How well do first-principles methods describe Al8O5(BO4)(BO3)3 (C2/m)?

Volume. Calculations give 10.25 Å³/atom with r2SCAN meta-GGA. Measurements give 10.30 Å³/atom (293 K, diffraction).